Benchmark for BaRe2O8·H2O (P-1)

Volume: calculated: r²SCANh 14.99 Å³/atom; r²SCAN 15.03 Å³/atom | experiment: 15.02 Å³/atom (292 K, diffraction)